Simulation summary

Calculations on ε-iron monosilicide (external pressure of 6 GPa) with LDA (remark: without LO-TO splitting) yield a highest zone-center phonon frequency of 506 cm-1. As measured, FeSi (cubic B20, P213) at ambient pressure has a highest zone-centre phonon of 436 cm⁻¹ (Raman scattering).

Calculations on lithium niobite (P6_3/mmc) (-0.5% (0001) biaxial strain) with GGA-PBE (remark: without LO-TO splitting) yield a highest zone-center phonon frequency of 692 cm-1.

Calculations on SiGe (I-4m2) (-1.6% (001) biaxial strain) with GFN1-xTB (tight binding) (remark: without LO-TO splitting) yield a highest zone-center phonon frequency of 445 cm-1. In experiments on Si0.5Ge0.5 (diamond-type random alloy, Fd-3m), the highest zone-centre phonon is 490 cm⁻¹ (film, 300 K, Raman scattering).

With GGA-PBEsol, we obtain for ε-elemental iron (remark: without LO-TO splitting) a highest zone-center phonon frequency of 341 cm-1.

Calculations on a 2D sheet of tungsten(IV) selenide (isotropic in-plane strain of +1%) with GFN1-xTB (tight binding) (remark: without LO-TO splitting) yield a highest zone-center phonon frequency of 306 cm-1.

Calculations on Ag2CoAl (P4/mmm) (external pressure of 2 GPa) with GGA-PBEsol (remark: without LO-TO splitting) yield a highest zone-center phonon frequency of 281 cm-1.

With GGA-PBEsol, we obtain for AgCuPdBi (F-43m) (remark: without LO-TO splitting) a highest zone-center phonon frequency of 131 cm-1.

Calculations on 1T-hafnium disulphide (P-3m1) with PBE+D3(BJ) (remark: without LO-TO splitting) yield a highest zone-center phonon frequency of 334 cm-1. When it is measured, the highest zone-centre phonon is 340.2 cm⁻¹ (1T, 300 K, Raman scattering).

With PET-OMAD-S (machine-learned potential), we obtain for SnSi4Ge5 (I-4m2) (remark: without LO-TO splitting) a highest zone-center phonon frequency of 390 cm-1.

With SevenNet-0+D3(BJ) (machine-learned potential), we obtain for Li6LaYSb4 (P2/m) (remark: without LO-TO splitting) a highest zone-center phonon frequency of 346 cm-1.

With SevenNet-l3i5+D3(BJ) (machine-learned potential), we obtain for Cs2HfCl3I3 (R3m) (remark: without LO-TO splitting) a highest zone-center phonon frequency of 298 cm-1.

With GGA-PBE, we obtain for wurtzite boron monophosphide (P6_3mc) (-3% axial strain in the [11-20] direction) (remark: without LO-TO splitting) a highest zone-center phonon frequency of 831 cm-1. When unstrained BP (zinc blende, F-43m) is measured, the highest zone-centre phonon is 794 cm⁻¹ (300 K, Raman scattering).

With SevenNet-0 (machine-learned potential), we obtain for GaAl2AsSb2 (P3m1) (remark: without LO-TO splitting) a highest zone-center phonon frequency of 315 cm-1.

With MACE-MPA-0 (machine-learned potential), we obtain for CoPdFe (P-3m1) (remark: without LO-TO splitting) a highest zone-center phonon frequency of 227 cm-1.

With MACE-MPA-0 (machine-learned potential), we obtain for MgBi2TiO6 (R-3) (remark: without LO-TO splitting) a highest zone-center phonon frequency of 658 cm-1.

Calculations on TaCoAl (Cmmm) with EAM (force field) (remark: doubtful: it relaxed to a cell whose proportions differ from the given one's by over 8%; without LO-TO splitting) yield a highest zone-center phonon frequency of 319 cm-1.

Calculations on NbSi5C6 (P3m1) with PET-OMat-S (machine-learned potential) (remark: without LO-TO splitting) yield a highest zone-center phonon frequency of 865 cm-1.

With GGA-PBE, we obtain for MgCl2 (P42/mnm) (-1% biaxial strain in the (001) plane) (remark: without LO-TO splitting) a highest zone-center phonon frequency of 303 cm-1.

Calculations on Nb3AlC2N2 (Cm) with PET-OMat-S (machine-learned potential) (remark: without LO-TO splitting) yield a highest zone-center phonon frequency of 595 cm-1.

With GGA-PBEsol, we obtain for aluminium arsenide (remark: without LO-TO splitting) a highest zone-center phonon frequency of 353 cm-1. In experiments on it, the highest zone-centre phonon is 363 cm⁻¹ (zinc blende, Raman).

Calculations on Hf2SnSiO8 (Pm) with PET-OMat-S (machine-learned potential) (remark: without LO-TO splitting) yield a highest zone-center phonon frequency of 840 cm-1.

Calculations on rhombohedral germanium monotelluride with GGA-PBE (remark: without LO-TO splitting) yield a highest zone-center phonon frequency of 155 cm-1. In the lab, it shows a highest zone-centre phonon of 122 cm⁻¹ (rhombohedral, A1 mode, Raman).

With PET-OMat-S (machine-learned potential), we obtain for TlGaAl2Sb4 (P-4m2) (remark: without LO-TO splitting) a highest zone-center phonon frequency of 309 cm-1.

Calculations on HfNiGe (F-43m) with MACE-MPA-0+D3(BJ) (machine-learned potential) (remark: without LO-TO splitting) yield a highest zone-center phonon frequency of 232 cm-1.